Simulation summary

C15 HoPt2 was studied in LAK, where its atomic volume equals 19.1 Å^3/atom. Experimentally, it has a volume of 18.23 Å³/atom (diffraction).